Relaxed structures from a DFT study of Re on Al's site in AlF3 (R-3c)

They can include metastable forms and reference structures, such as a clean host or a free molecule. Learned potentials proposed many of the starting structures, and made any amorphous part.

A periodic cell (Al15F48Re, charge +4), relaxed in r2SCAN with forces of up to 0.36 eV/Å left:
64
Lattice="-4.884 -8.4593 0 -9.768 0 0 -4.884 -2.8198 -8.323" pbc="T T T"
F -11.083 -8.189 -7.368
F -6.901 -5.506 -7.365
F -11.32 -3.229 -7.374
F -9.033 -9.99 -7.273
F -14.322 -9.895 -7.276
F -16.056 -8.027 -7.279
F -13.568 -7.454 -7.271
F -13.9 -4.107 -7.286
F -6.378 -2.835 -7.291
F -8.745 -7.403 -7.221
F -11.802 -5.649 -7.219
F -8.757 -3.872 -7.214
Al -14.65 -8.459 -6.237
Al -9.825 -8.247 -6.095
Al -7.481 -4.388 -6.092
Al -11.992 -4.286 -6.094
F -10.78 -9.537 -5.305
F -5.89 -4.565 -5.298
F -12.636 -2.82 -5.298
F -15.722 -9.476 -5.207
F -13.241 -8.88 -5.196
F -14.993 -7.025 -5.201
F -10.444 -6.925 -5.18
F -8.312 -5.583 -5.175
F -10.54 -4.41 -5.179
F -8.416 -8.751 -5.138
F -13.139 -5.256 -5.148
F -7.75 -2.912 -5.142
Al -14.649 -5.64 -4.163
Al -9.767 -5.64 -4.16
Al -12.207 -1.41 -4.164
Al -7.324 -1.412 -4.164
F -11.784 -8.37 -3.184
F -6.393 -6.021 -3.18
F -11.115 -2.527 -3.186
F -8.991 -6.872 -3.144
F -11.223 -5.701 -3.148
F -9.087 -4.355 -3.143
F -4.539 -4.254 -3.124
F -6.29 -2.399 -3.128
F -3.807 -1.805 -3.118
F -6.894 -8.461 -3.028
F -13.643 -6.716 -3.029
F -8.751 -1.743 -3.02
Al -7.537 -6.994 -2.23
Al -12.055 -6.894 -2.231
Al -9.704 -3.034 -2.232
Al -4.88 -2.82 -2.087
F -10.777 -7.409 -1.112
F -7.731 -5.63 -1.109
F -10.788 -3.874 -1.103
F -5.963 -3.823 -1.054
F -10.489 -1.288 -1.054
F -13.16 -8.437 -1.032
F -8.21 -8.052 -0.952
F -5.629 -7.168 -1.045
F -12.632 -5.773 -0.961
F -3.474 -3.252 -1.046
F -8.447 -3.088 -0.957
F -5.21 -1.383 -1.049
Al -9.765 -8.459 -0.001
Re -4.886 -8.453 -0.003
Al -12.208 -4.23 -0.001
Al -7.324 -4.231 -0.002

A periodic cell (Al15F48Re, charge +2, atomic moments summing to 2 μB), relaxed in r2SCAN with forces of up to 0.30 eV/Å left:
64
Lattice="-4.884 -8.4593 0 -9.768 0 0 -4.884 -2.8198 -8.323" pbc="T T T"
F -14.281 -9.885 -7.279
F -11.132 -8.169 -7.342
F -16.069 -8.065 -7.278
F -13.6 -7.425 -7.277
F -6.896 -5.559 -7.342
F -11.27 -3.192 -7.339
F -9.153 -9.874 -7.207
F -8.749 -7.38 -7.244
F -11.779 -5.657 -7.237
F -13.738 -4.056 -7.21
F -8.774 -3.887 -7.236
F -6.415 -2.995 -7.221
Al -14.65 -8.459 -6.241
Al -9.792 -8.343 -6.157
Al -12.096 -4.265 -6.157
Al -7.411 -4.309 -6.158
F -10.778 -9.539 -5.254
F -5.88 -4.569 -5.26
F -12.637 -2.81 -5.257
F -15.699 -9.498 -5.211
F -13.229 -8.846 -5.205
F -15.027 -7.036 -5.204
F -10.33 -6.985 -5.193
F -8.316 -5.454 -5.19
F -10.65 -4.477 -5.191
F -8.379 -8.75 -5.14
F -13.156 -5.289 -5.145
F -7.763 -2.882 -5.142
Al -14.65 -5.639 -4.163
Al -9.765 -5.639 -4.163
Al -12.208 -1.41 -4.162
Al -7.324 -1.41 -4.163
F -11.769 -8.397 -3.183
F -6.375 -5.99 -3.179
F -11.152 -2.53 -3.186
F -6.894 -8.469 -3.068
F -8.882 -6.802 -3.134
F -13.652 -6.71 -3.065
F -11.215 -5.825 -3.135
F -9.201 -4.294 -3.132
F -4.505 -4.243 -3.121
F -6.302 -2.433 -3.121
F -3.833 -1.781 -3.115
F -8.753 -1.74 -3.072
Al -12.12 -6.969 -2.168
Al -7.436 -7.014 -2.169
Al -9.74 -2.934 -2.168
Al -4.881 -2.82 -2.085
F -13.118 -8.282 -1.104
F -10.757 -7.393 -1.09
F -5.793 -7.222 -1.115
F -7.751 -5.622 -1.088
F -10.783 -3.901 -1.082
F -10.38 -1.405 -1.12
F -8.261 -8.087 -0.987
F -12.636 -5.72 -0.984
F -5.932 -3.854 -1.049
F -3.463 -3.215 -1.048
F -8.399 -3.11 -0.984
F -5.25 -1.394 -1.046
Al -12.207 -4.229 -0.002
Al -7.324 -4.229 -0.001
Re -9.767 -0.005 -0.002
Al -4.881 0 -0.001

A periodic cell (Al15F48Re, atomic moments summing to 2 μB), relaxed in r2SCAN:
64
Lattice="-4.884 -8.4593 0 -9.768 0 0 -4.884 -2.8198 -8.323" pbc="T T T"
F -14.253 -9.88 -7.271
F -11.162 -8.152 -7.324
F -16.079 -8.091 -7.27
F -13.619 -7.405 -7.273
F -6.896 -5.594 -7.324
F -11.238 -3.172 -7.315
F -9.115 -9.76 -7.183
F -8.75 -7.32 -7.247
F -11.731 -5.684 -7.241
F -13.653 -4.123 -7.165
F -8.832 -3.922 -7.241
F -6.549 -3.009 -7.176
Al -14.649 -8.46 -6.243
Al -9.758 -8.41 -6.209
Al -12.164 -4.263 -6.204
Al -7.373 -4.244 -6.211
F -15.68 -9.507 -5.209
F -10.778 -9.548 -5.238
F -13.226 -8.828 -5.211
F -15.042 -7.044 -5.207
F -10.252 -7.023 -5.201
F -8.323 -5.371 -5.2
F -5.872 -4.568 -5.244
F -10.719 -4.525 -5.196
F -12.639 -2.805 -5.238
F -8.352 -8.727 -5.112
F -13.143 -5.323 -5.11
F -7.802 -2.877 -5.099
Al -14.65 -5.64 -4.163
Al -9.766 -5.64 -4.162
Al -12.208 -1.41 -4.163
Al -7.324 -1.41 -4.163
F -11.729 -8.402 -3.227
F -6.389 -5.956 -3.216
F -11.179 -2.552 -3.214
F -6.892 -8.474 -3.088
F -8.813 -6.754 -3.129
F -13.659 -6.711 -3.081
F -11.208 -5.909 -3.126
F -9.28 -4.256 -3.124
F -4.49 -4.235 -3.118
F -6.305 -2.451 -3.115
F -3.852 -1.772 -3.117
F -8.754 -1.731 -3.087
Al -12.159 -7.035 -2.114
Al -7.367 -7.016 -2.121
Al -9.774 -2.869 -2.117
Al -4.882 -2.819 -2.082
F -5.878 -7.155 -1.16
F -12.983 -8.27 -1.15
F -10.7 -7.357 -1.084
F -7.8 -5.595 -1.084
F -10.782 -3.96 -1.079
F -5.913 -3.874 -1.052
F -3.453 -3.188 -1.056
F -10.417 -1.52 -1.142
F -5.279 -1.399 -1.054
F -8.293 -8.107 -1.01
F -12.636 -5.686 -1.001
F -8.37 -3.127 -1.001
Al -12.208 -4.23 -0.002
Al -7.324 -4.23 -0.001
Re -9.766 -0.001 -0.003
Al -4.882 0 -0.001

A periodic cell (Al15F48Re, charge -2), relaxed in r2SCAN:
64
Lattice="-4.884 -8.4593 0 -9.768 0 0 -4.884 -2.8198 -8.323" pbc="T T T"
F -14.282 -9.903 -7.273
F -16.122 -8.12 -7.265
F -13.675 -7.442 -7.307
F -8.774 -7.307 -7.264
F -11.836 -5.684 -7.29
F -6.927 -5.623 -7.311
F -13.745 -4.055 -7.252
F -8.88 -3.943 -7.258
F -11.263 -3.174 -7.343
F -11.226 -8.103 -7.218
F -9.116 -9.744 -7.129
F -6.569 -3.049 -7.112
Al -14.685 -8.487 -6.256
Al -12.299 -4.24 -6.288
Al -9.77 -8.434 -6.215
Al -7.408 -4.241 -6.221
F -10.807 -9.576 -5.228
F -15.701 -9.542 -5.223
F -13.257 -8.837 -5.219
F -15.083 -7.072 -5.241
F -10.277 -7.042 -5.225
F -13.27 -5.295 -5.17
F -8.387 -5.348 -5.241
F -10.828 -4.588 -5.246
F -5.98 -4.619 -5.157
F -12.669 -2.797 -5.237
F -8.369 -8.716 -5.094
F -7.866 -2.872 -5.088
Al -9.78 -5.673 -4.153
Al -7.348 -1.416 -4.164
Al -2.473 -1.408 -4.153
Al -4.939 -5.689 -4.14
F -11.705 -8.422 -3.251
F -13.596 -6.741 -3.21
F -11.266 -5.891 -3.164
F -9.358 -4.205 -3.185
F -11.225 -2.563 -3.203
F -6.907 -8.539 -3.092
F -8.868 -6.713 -3.145
F -6.331 -6.141 -3.135
F -4.533 -4.267 -3.103
F -6.342 -2.484 -3.124
F -3.904 -1.808 -3.134
F -8.772 -1.717 -3.08
Al -12.164 -7.031 -2.142
Al -9.804 -2.859 -2.104
Al -4.915 -2.839 -2.085
Al -6.81 -7.269 -1.69
F -13.009 -8.206 -1.223
F -10.718 -7.353 -1.096
F -10.787 -3.984 -1.064
F -8.369 -3.249 -1.071
F -3.471 -3.182 -1.066
F -10.404 -1.615 -1.064
F -5.342 -1.418 -1.075
F -8.366 -8.175 -1.039
F -5.173 -6.272 -1.007
F -7.668 -5.742 -0.995
F -12.56 -5.648 -1.046
F -5.94 -3.835 -1.032
Re -5.088 -8.204 -0.229
Al -9.788 -8.469 -0.04
Al -7.338 -4.293 -0.013
Al -2.461 -4.236 -0.008

A periodic cell (Al15F48Re, charge -2, atomic moments summing to 1.9 μB), relaxed in r2SCAN with forces of up to 0.32 eV/Å left:
64
Lattice="-4.884 -8.4593 0 -9.768 0 0 -4.884 -2.8198 -8.323" pbc="T T T"
Al -12.206 -7.106 -8.303
F -14.261 -9.906 -7.299
F -16.107 -8.13 -7.279
F -13.666 -7.426 -7.27
F -8.748 -7.341 -7.251
F -11.76 -5.699 -7.272
F -6.927 -5.63 -7.32
F -8.909 -3.987 -7.256
F -11.244 -3.163 -7.27
F -6.689 -3.028 -7.319
F -13.66 -4.046 -7.244
F -11.243 -8.107 -7.148
F -8.998 -9.869 -6.992
Al -14.686 -8.496 -6.256
Al -12.282 -4.267 -6.277
Al -7.388 -4.228 -6.277
Al -9.721 -8.512 -6.237
F -15.702 -9.587 -5.257
F -5.922 -4.567 -5.259
F -10.815 -9.597 -5.228
F -13.273 -8.85 -5.204
F -15.103 -7.08 -5.223
F -10.167 -7.089 -5.174
F -13.229 -5.351 -5.176
F -8.324 -5.336 -5.217
F -10.792 -4.629 -5.215
F -8.363 -8.727 -5.053
F -12.641 -2.883 -5.148
F -7.835 -2.871 -5.143
Al -9.722 -5.68 -4.151
Al -4.925 -5.65 -4.186
Al -2.474 -1.456 -4.175
Al -7.346 -1.431 -4.171
F -6.921 -8.528 -3.206
F -11.732 -8.445 -3.233
F -13.597 -6.679 -3.212
F -6.328 -5.991 -3.161
F -8.699 -6.696 -3.086
F -11.159 -5.987 -3.136
F -9.347 -4.222 -3.143
F -4.509 -4.232 -3.144
F -11.198 -2.523 -3.142
F -6.345 -2.499 -3.135
F -3.902 -1.797 -3.107
F -8.761 -1.745 -3.082
Al -12.198 -7.047 -2.148
Al -9.783 -2.836 -2.051
Al -4.924 -2.845 -2.082
Al -7.164 -7.201 -1.973
F -13.199 -8.161 -1.296
F -8.499 -8.218 -1.11
F -12.51 -5.624 -1.099
F -3.484 -3.188 -1.053
F -10.821 -7.422 -1.05
F -7.744 -5.686 -0.996
F -10.776 -3.961 -1.046
F -5.952 -3.85 -1.047
F -8.352 -3.221 -1.033
F -10.335 -1.586 -0.958
F -5.403 -1.455 -1.048
F -5.044 -6.091 -0.697
Re -5.368 -8.012 -0.476
Al -2.46 -4.248 -0.011
Al -4.955 -0.046 -0.009

A periodic cell (Al15F48Re, charge -2, atomic moments summing to 3.7 μB), relaxed in r2SCAN with forces of up to 0.20 eV/Å left:
64
Lattice="-4.884 -8.4593 0 -9.768 0 0 -4.884 -2.8198 -8.323" pbc="T T T"
Al -12.245 -7.081 -8.308
Al -7.344 -7.08 -8.312
Al -9.804 -2.861 -8.311
F -14.234 -9.904 -7.272
F -13.681 -7.415 -7.261
F -8.763 -7.382 -7.259
F -6.937 -5.661 -7.286
F -11.23 -3.166 -7.274
F -16.103 -8.136 -7.248
F -11.268 -8.131 -7.209
F -11.761 -5.713 -7.246
F -13.681 -4.098 -7.243
F -8.854 -3.96 -7.246
F -6.513 -3.082 -7.171
F -9.206 -9.898 -7.09
Al -9.776 -8.52 -6.255
Al -12.303 -4.27 -6.287
Al -14.676 -8.5 -6.236
Al -7.343 -4.232 -6.239
F -15.692 -9.593 -5.237
F -10.832 -9.583 -5.219
F -13.261 -8.847 -5.194
F -15.078 -7.105 -5.179
F -10.188 -7.081 -5.201
F -8.341 -5.335 -5.206
F -10.806 -4.599 -5.222
F -5.907 -4.614 -5.197
F -12.669 -2.871 -5.185
F -8.381 -8.787 -5.132
F -13.208 -5.364 -5.128
F -7.847 -2.887 -5.092
Al -9.768 -5.655 -4.179
Al -2.487 -1.464 -4.192
Al -7.346 -1.437 -4.16
Al -4.902 -5.678 -4.14
F -6.978 -8.507 -3.238
F -11.7 -8.444 -3.244
F -6.378 -5.989 -3.193
F -11.215 -2.532 -3.166
F -13.595 -6.739 -3.135
F -8.768 -6.71 -3.106
F -11.188 -5.982 -3.15
F -4.506 -4.256 -3.102
F -9.368 -4.224 -3.131
F -6.336 -2.493 -3.126
F -3.898 -1.808 -3.107
F -8.771 -1.727 -3.078
Al -12.133 -7.092 -2.099
Al -9.803 -2.819 -2.058
Al -4.923 -2.846 -2.068
Al -7.307 -7.127 -2.046
F -12.902 -8.29 -1.136
F -8.435 -8.23 -1.077
F -10.667 -7.359 -1.073
F -12.456 -5.666 -1.053
F -10.374 -1.501 -1.055
F -7.822 -5.64 -1.032
F -10.788 -3.92 -1.026
F -6 -3.804 -1.042
F -8.388 -3.178 -1.016
F -3.493 -3.213 -1.037
F -5.364 -1.436 -1.043
F -5.034 -5.983 -0.886
Re -5.34 -7.9 -0.729

A periodic cell (Al15F48Re, charge -4), relaxed in r2SCAN with forces of up to 0.42 eV/Å left:
64
Lattice="-4.884 -8.4593 0 -9.768 0 0 -4.884 -2.8198 -8.323" pbc="T T T"
Al -7.347 -7.047 -8.291
Al -9.82 -2.81 -8.27
Al -12.17 -7.033 -8.24
Re -19.226 -11.045 -7.968
F -17.676 -9.743 -7.332
F -11.115 -8.106 -7.301
F -15.977 -7.99 -7.282
F -13.503 -7.65 -7.254
F -8.766 -7.469 -7.322
F -8.788 -3.904 -7.269
F -11.17 -3.194 -7.345
F -14.25 -9.907 -7.191
F -11.919 -5.603 -7.244
F -7.074 -5.642 -7.242
F -6.494 -3.099 -7.237
F -14.389 -5.501 -7.097
Al -13.209 -4.238 -6.686
Al -9.561 -9.053 -6.599
Al -14.652 -8.462 -6.206
Al -7.354 -4.2 -6.215
F -15.702 -9.47 -5.191
F -10.819 -9.527 -5.191
F -10.209 -6.941 -5.153
F -13.271 -8.802 -5.113
F -8.437 -8.815 -5.146
F -15.05 -7.062 -5.143
F -8.245 -5.281 -5.117
F -13.213 -5.205 -5.05
F -5.927 -4.506 -5.129
F -10.581 -4.361 -5.12
F -7.799 -2.807 -5.122
F -12.646 -2.855 -5.036
Al -9.809 -5.557 -4.224
Al -2.487 -1.438 -4.188
Al -12.181 -9.834 -4.146
Al -4.891 -5.612 -4.149
F -11.683 -8.381 -3.202
F -7.021 -8.43 -3.171
F -6.386 -5.928 -3.216
F -13.638 -6.679 -3.107
F -8.809 -6.635 -3.072
F -11.217 -5.87 -3.103
F -6.319 -2.461 -3.086
F -11.168 -2.398 -3.09
F -8.703 -1.705 -3.063
F -3.893 -1.737 -3.062
F -9.32 -4.185 -3.007
F -4.523 -4.229 -3.029
Al -12.139 -6.995 -2.108
Al -7.369 -7.006 -2.098
Al -4.888 -2.788 -2.046
Al -9.766 -2.75 -2.001
F -5.923 -7.247 -1.253
F -12.973 -8.194 -1.212
F -10.677 -7.274 -1.07
F -12.601 -5.555 -1.121
F -7.737 -5.556 -1.076
F -5.3 -1.354 -1.086
F -8.362 -8.07 -0.999
F -10.817 -3.853 -1.021
F -5.878 -3.814 -0.982
F -8.304 -3.166 -1.024
F -3.464 -3.128 -1.018
F -10.259 -1.39 -1.04

A periodic cell (Al15F48Re, charge -4, atomic moments summing to 1.9 μB), relaxed in r2SCAN with forces of up to 0.17 eV/Å left:
64
Lattice="-4.884 -8.4593 0 -9.768 0 0 -4.884 -2.8198 -8.323" pbc="T T T"
Al -9.834 -2.821 -8.258
Al -12.235 -6.965 -8.25
F -17.488 -9.769 -7.929
Re -9.445 -10.736 -7.692
F -13.64 -7.506 -7.293
F -8.773 -7.428 -7.349
F -7.034 -5.65 -7.257
F -11.923 -5.537 -7.274
F -8.79 -3.896 -7.251
F -11.185 -3.232 -7.293
F -6.466 -3.119 -7.276
F -14.287 -9.875 -7.218
F -16.048 -8.003 -7.225
F -11.261 -8.008 -7.198
F -14.301 -5.141 -7.155
Al -13.045 -4.029 -6.553
Al -9.728 -8.722 -6.291
Al -14.664 -8.441 -6.209
Al -7.325 -4.213 -6.236
F -13.24 -8.789 -5.177
F -10.061 -7.151 -5.201
F -15.046 -7.02 -5.181
F -10.631 -4.61 -5.185
F -7.795 -2.818 -5.153
F -15.624 -9.473 -5.122
F -10.834 -9.549 -5.077
F -8.249 -8.758 -5.119
F -8.248 -5.314 -5.131
F -5.941 -4.517 -5.111
F -12.47 -2.876 -5.069
F -13.21 -5.179 -5.033
Al -9.778 -5.669 -4.195
Al -4.888 -5.608 -4.139
Al -12.2 -1.445 -4.138
Al -7.36 -1.4 -4.112
F -11.712 -8.412 -3.224
F -6.378 -5.967 -3.194
F -8.796 -1.778 -3.159
F -13.671 -6.698 -3.116
F -8.76 -6.711 -3.077
F -11.189 -6.06 -3.144
F -11.223 -2.522 -3.091
F -3.915 -1.759 -3.115
F -6.946 -8.485 -3.047
F -9.371 -4.258 -3.028
F -4.547 -4.224 -3.027
F -6.372 -2.482 -3.037
Al -12.227 -7.084 -2.026
Al -7.33 -7.02 -2.031
Al -9.8 -2.778 -2.007
Al -4.903 -2.794 -2.04
F -13.103 -8.414 -1.392
F -12.6 -5.433 -1.305
F -10.689 -7.358 -1.096
F -5.911 -7.138 -1.109
F -7.781 -5.543 -1.052
F -8.299 -3.144 -1.085
F -10.322 -1.431 -1.127
F -5.296 -1.367 -1.065
F -8.353 -8.07 -0.955
F -10.757 -3.912 -0.966
F -5.88 -3.833 -0.957
F -3.452 -3.084 -1.028
Al -2.465 -4.24 -0.002

A periodic cell (Al15F48Re, charge -3, atomic moments summing to 1 μB), relaxed in r2SCAN with forces of up to 0.47 eV/Å left:
64
Lattice="-4.884 -8.4593 0 -9.768 0 0 -4.884 -2.8198 -8.323" pbc="T T T"
Al -12.197 -7.02 -8.262
Al -7.353 -7.048 -8.299
Al -9.811 -2.814 -8.271
Re -19.228 -11.077 -7.913
F -17.75 -9.761 -7.377
F -11.168 -8.137 -7.302
F -16.018 -8.026 -7.279
F -13.578 -7.525 -7.263
F -8.791 -7.488 -7.336
F -11.863 -5.598 -7.255
F -8.771 -3.89 -7.261
F -11.191 -3.213 -7.305
F -14.259 -9.889 -7.208
F -7.04 -5.661 -7.223
F -6.44 -3.134 -7.204
F -14.278 -5.153 -7.138
Al -12.894 -4.122 -6.574
Al -9.645 -8.97 -6.539
Al -14.655 -8.447 -6.214
Al -7.349 -4.225 -6.19
F -10.821 -9.56 -5.203
F -15.692 -9.463 -5.18
F -8.426 -8.851 -5.168
F -13.251 -8.791 -5.15
F -15.039 -7.021 -5.193
F -10.171 -7.031 -5.184
F -10.659 -4.468 -5.176
F -8.27 -5.297 -5.122
F -5.921 -4.5 -5.113
F -12.593 -2.859 -5.104
F -7.81 -2.813 -5.134
F -13.178 -5.204 -5.033
Al -9.822 -5.61 -4.237
Al -2.475 -1.433 -4.173
Al -12.203 -9.848 -4.148
Al -4.879 -5.61 -4.146
F -11.705 -8.408 -3.192
F -7.018 -8.434 -3.159
F -6.385 -5.942 -3.224
F -13.651 -6.711 -3.099
F -8.817 -6.65 -3.078
F -11.22 -5.918 -3.122
F -6.329 -2.465 -3.084
F -11.193 -2.415 -3.091
F -3.893 -1.766 -3.085
F -8.734 -1.698 -3.085
F -9.368 -4.189 -3.044
F -4.512 -4.239 -3.022
Al -12.148 -7.016 -2.109
Al -7.372 -6.998 -2.093
Al -4.898 -2.799 -2.044
Al -9.776 -2.749 -2.011
F -5.932 -7.205 -1.216
F -12.954 -8.217 -1.149
F -10.692 -7.3 -1.053
F -12.602 -5.567 -1.125
F -7.78 -5.551 -1.067
F -5.307 -1.366 -1.065
F -8.36 -8.078 -0.997
F -10.809 -3.842 -1
F -5.887 -3.837 -0.985
F -8.306 -3.144 -1.044
F -3.47 -3.124 -1.006
F -10.252 -1.36 -1.048

A periodic cell (Al15F48Re, charge -3, atomic moments summing to 2.8 μB), relaxed in r2SCAN with forces of up to 0.32 eV/Å left:
64
Lattice="-4.884 -8.4593 0 -9.768 0 0 -4.884 -2.8198 -8.323" pbc="T T T"
Al -12.235 -7.015 -8.299
Al -9.83 -2.827 -8.288
Re -9.378 -10.767 -7.535
F -17.427 -9.82 -7.531
F -16.022 -7.963 -7.251
F -13.628 -7.469 -7.279
F -8.774 -7.398 -7.319
F -11.813 -5.634 -7.277
F -6.987 -5.626 -7.283
F -8.783 -3.887 -7.275
F -11.185 -3.33 -7.29
F -14.318 -9.887 -7.229
F -11.251 -8.074 -7.248
F -14.1 -4.939 -7.245
F -6.428 -3.103 -7.24
Al -12.704 -4.14 -6.492
Al -9.76 -8.594 -6.27
Al -14.671 -8.439 -6.222
Al -7.334 -4.212 -6.248
F -15.662 -9.469 -5.153
F -13.252 -8.799 -5.186
F -10.132 -7.097 -5.21
F -15.052 -7.014 -5.196
F -8.301 -5.296 -5.178
F -10.738 -4.605 -5.189
F -5.92 -4.526 -5.16
F -7.794 -2.823 -5.158
F -10.844 -9.511 -5.084
F -8.319 -8.755 -5.106
F -13.189 -5.23 -5.058
F -12.574 -2.852 -5.084
Al -9.798 -5.63 -4.194
Al -4.89 -5.611 -4.152
Al -7.371 -1.409 -4.12
Al -2.448 -1.419 -4.137
F -11.759 -8.439 -3.173
F -6.372 -5.942 -3.192
F -6.943 -8.468 -3.079
F -13.665 -6.695 -3.139
F -8.764 -6.693 -3.109
F -11.198 -6.029 -3.123
F -9.373 -4.23 -3.084
F -4.51 -4.217 -3.072
F -11.225 -2.525 -3.147
F -6.362 -2.492 -3.07
F -8.794 -1.754 -3.141
F -3.912 -1.747 -3.1
Al -12.236 -7.071 -2.071
Al -4.905 -2.809 -2.057
Al -7.323 -7.024 -2.048
Al -9.817 -2.775 -2.028
F -13.161 -8.256 -1.265
F -12.641 -5.551 -1.167
F -10.755 -7.378 -1.059
F -5.92 -7.175 -1.111
F -7.811 -5.571 -1.062
F -8.312 -3.165 -1.095
F -10.362 -1.451 -1.142
F -5.317 -1.393 -1.062
F -8.378 -8.072 -0.988
F -10.789 -3.938 -1.033
F -5.889 -3.878 -1.008
F -3.464 -3.125 -1.037
Al -2.46 -4.232 -0.004

A periodic cell (Al15F48Re, charge -1, atomic moments summing to 1 μB), relaxed in r2SCAN:
64
Lattice="-4.884 -8.4593 0 -9.768 0 0 -4.884 -2.8198 -8.323" pbc="T T T"
F -14.247 -9.888 -7.266
F -11.166 -8.15 -7.324
F -16.08 -8.1 -7.267
F -13.618 -7.408 -7.272
F -6.89 -5.61 -7.322
F -11.229 -3.177 -7.319
F -9.022 -9.685 -7.189
F -8.747 -7.269 -7.243
F -11.687 -5.711 -7.241
F -13.636 -4.254 -7.179
F -8.863 -3.951 -7.245
F -6.63 -2.993 -7.188
Al -14.648 -8.464 -6.25
Al -9.736 -8.43 -6.237
Al -12.188 -4.272 -6.234
Al -7.364 -4.233 -6.236
F -5.864 -4.566 -5.253
F -12.645 -2.805 -5.254
F -10.774 -9.557 -5.248
F -15.674 -9.505 -5.209
F -13.226 -8.833 -5.217
F -15.035 -7.049 -5.216
F -10.231 -7.037 -5.205
F -8.322 -5.356 -5.206
F -10.735 -4.542 -5.205
F -8.346 -8.709 -5.081
F -13.123 -5.336 -5.077
F -7.814 -2.886 -5.081
Al -14.648 -5.644 -4.168
Al -9.763 -5.644 -4.168
Al -12.206 -1.415 -4.168
Al -7.322 -1.414 -4.168
F -11.714 -8.402 -3.254
F -6.404 -5.953 -3.258
F -11.181 -2.58 -3.255
F -6.883 -8.484 -3.081
F -13.663 -6.721 -3.082
F -8.793 -6.747 -3.13
F -11.204 -5.933 -3.128
F -9.296 -4.251 -3.13
F -4.492 -4.239 -3.118
F -6.301 -2.455 -3.119
F -3.853 -1.783 -3.125
F -8.753 -1.731 -3.088
Al -12.164 -7.055 -2.099
Al -7.339 -7.017 -2.101
Al -9.791 -2.858 -2.099
Al -4.88 -2.824 -2.085
F -5.892 -7.035 -1.155
F -12.898 -8.294 -1.146
F -10.665 -7.337 -1.09
F -7.84 -5.577 -1.094
F -10.781 -4.019 -1.093
F -5.909 -3.881 -1.063
F -3.447 -3.188 -1.068
F -10.506 -1.603 -1.147
F -5.28 -1.4 -1.069
F -8.299 -8.112 -1.016
F -12.637 -5.678 -1.013
F -8.361 -3.137 -1.012
Al -12.206 -4.234 -0.006
Al -7.322 -4.234 -0.006
Re -9.763 -0.006 -0.005
Al -4.88 -0.005 -0.006

A periodic cell (Al15F48Re, charge +1, atomic moments summing to 3 μB), relaxed in r2SCAN:
64
Lattice="-4.884 -8.4593 0 -9.768 0 0 -4.884 -2.8198 -8.323" pbc="T T T"
F -14.264 -9.882 -7.275
F -11.151 -8.158 -7.33
F -16.075 -8.08 -7.274
F -13.611 -7.414 -7.275
F -6.895 -5.58 -7.331
F -11.249 -3.181 -7.325
F -9.154 -9.803 -7.203
F -8.748 -7.346 -7.245
F -11.753 -5.673 -7.239
F -13.675 -4.088 -7.206
F -8.8 -3.903 -7.24
F -6.47 -3.032 -7.211
Al -14.65 -8.459 -6.242
Al -9.771 -8.382 -6.188
Al -12.138 -4.264 -6.187
Al -7.388 -4.274 -6.188
F -15.687 -9.503 -5.208
F -10.779 -9.54 -5.241
F -13.227 -8.834 -5.207
F -15.038 -7.04 -5.205
F -10.28 -7.009 -5.196
F -8.32 -5.402 -5.196
F -5.877 -4.569 -5.249
F -10.695 -4.508 -5.194
F -12.638 -2.807 -5.248
F -8.362 -8.741 -5.13
F -13.156 -5.306 -5.135
F -7.778 -2.873 -5.131
Al -14.65 -5.64 -4.163
Al -9.766 -5.64 -4.163
Al -12.208 -1.41 -4.163
Al -7.324 -1.41 -4.163
F -11.754 -8.406 -3.194
F -6.375 -5.974 -3.191
F -11.169 -2.538 -3.195
F -6.894 -8.472 -3.078
F -8.836 -6.771 -3.131
F -13.655 -6.71 -3.076
F -11.211 -5.877 -3.13
F -9.252 -4.27 -3.129
F -4.494 -4.239 -3.12
F -6.305 -2.445 -3.119
F -3.844 -1.777 -3.117
F -8.753 -1.739 -3.084
Al -12.143 -7.005 -2.137
Al -7.393 -7.016 -2.138
Al -9.761 -2.897 -2.138
Al -4.882 -2.82 -2.084
F -13.061 -8.247 -1.114
F -10.731 -7.377 -1.085
F -5.856 -7.191 -1.119
F -7.778 -5.606 -1.087
F -10.784 -3.933 -1.08
F -5.921 -3.865 -1.05
F -3.457 -3.199 -1.051
F -10.378 -1.476 -1.123
F -5.267 -1.397 -1.05
F -8.282 -8.098 -1.001
F -12.636 -5.699 -0.994
F -8.381 -3.121 -0.995
Al -12.208 -4.23 -0.001
Al -7.324 -4.23 -0.001
Re -9.766 0 -0.001
Al -4.881 0 -0.001
